DFT (PBEsol) gives Nb2Co3Zn2 (space group R-3m) (ISPIN = 1) an atomic volume of 13.6 Å³ per atom.
DFT (PBEsol) gives In3Al2P3Sb2 (space group Imm2) an atomic volume of 26.6 Å³ per atom.
DFT (PBEsol) gives HP2-SiS2 a conduction-band effective mass of 0.85 m₀.
MS-PBEl gives Hf3NbCN3 (space group Amm2) a DOS near EF (about ±0.2 eV) of 0.292 states/eV per atom.
r2SCAN meta-GGA gives Cr4Ge2CN (space group P-3m1) (AFM stacking of FM (11-20) layers) a ρ of 6.754 g/cm^3 and a ⟨dNN⟩ of 2.159 Å.
SevenNet-0 (machine-learned potential) predicts that Cd8SSe7 (space group P3m1) has a formation energy of -0.63 eV atom⁻¹.
r2SCAN meta-GGA predicts that Nb2Ge (space group I4/mmm) has a ρ of 8.375 g/cm^3, a ⟨dNN⟩ of 2.823 Å, a lattice constant a of 3.439 Å, a c-axis length of 8.663 Å and an average distance from the Ge site to its 10 nearest neighbors of 2.838 Å.
r2SCAN meta-GGA gives CaFeSi2 (space group Cmcm) a formation energy of -0.31 eV atom⁻¹.
When WSe2 (1H monolayer, P63/mmc) is measured, the hole mass is 0.4 m_e (monolayer, doped, scanning SET compressibility). r2SCAN+rVV10 predicts that 2H-WSe2 has a harmonic average of the effective mass of holes over crystal directions of 0.828 m₀ and an optical transition energy (median) of 4.360 eV.
vdW-DF3-opt2 gives TiZr2Cu (space group P4mm) (at the lattice parameters of TiMo2Cu) a DOS near EF (about ±0.2 eV) of 1.060 states/eV per atom and an average Fermi velocity of 3.138 10⁵ m/s.
r2SCAN meta-GGA gives Fe5CoNi (space group Cm) (-1.5% (100) biaxial strain) a distance from nickel to the furthest atom in its first coordination sphere of 2.931 Å and a relative change in the (100) interplanar spacing of 1.548 %.
DFT (PBEsol) predicts that ordered Hf0.25Ti0.75S2 (space group C2/m) has an atomic volume of 18.9 Å³ per atom.